First-principles data

| Crystal | Symmetry | Method | Volume per atom [Å^3/atom] | experiment |
|---|---|---|---|---|
| FeO(OH) (iron oxyhydroxide) | #24 | r2SCAN+U | 15.1 | FeO(OH) (Cmc21): volume = 9.31 Å³/atom (diffraction) |